First-principles data

1. NbO₈Rb₃ (space group I4̄2m): LDA cell volume per atom 15.3 Å³ per atom
2. B3 aluminum monophosphide, +1% uniaxial strain parallel to [111]: LAK cell volume per atom 20.9 Å³ per atom
3. MgPbSe₂ (space group R3̄m): PET-MAD-S 1.6 (machine-learned potential) cell volume per atom 24.9 Å³ per atom
4. GeInTi₃ (space group Pm3̄m): PET-OMAD-S (machine-learned potential) cell volume per atom 20.4 Å³ per atom
5. potassium metatantalate (space group Pm3̄m): PW91 cell volume per atom 13.0 Å³ per atom; vs observed: volume 12.69 Å³/atom (298 K, diffraction)
6. monoclinic ZrO2 (space group P21/c), at 12 GPa: PET-OMAD-S (machine-learned potential) cell volume per atom 10.7 Å³ per atom; vs observed: ZrO2 (P21/c) at ambient pressure: volume 11.70 Å³/atom (diffraction)
7. chalcopyrite AgGaSe2 (space group I-42d): GGA-PBEsol cell volume per atom 24.3 Å³ per atom; vs observed: volume 24.26 Å³/atom (diffraction)
8. RbYS2 (space group R-3m): GGA-PBEsol cell volume per atom 26.4 Å³ per atom; vs observed: volume 26.95 Å³/atom (302 K, diffraction)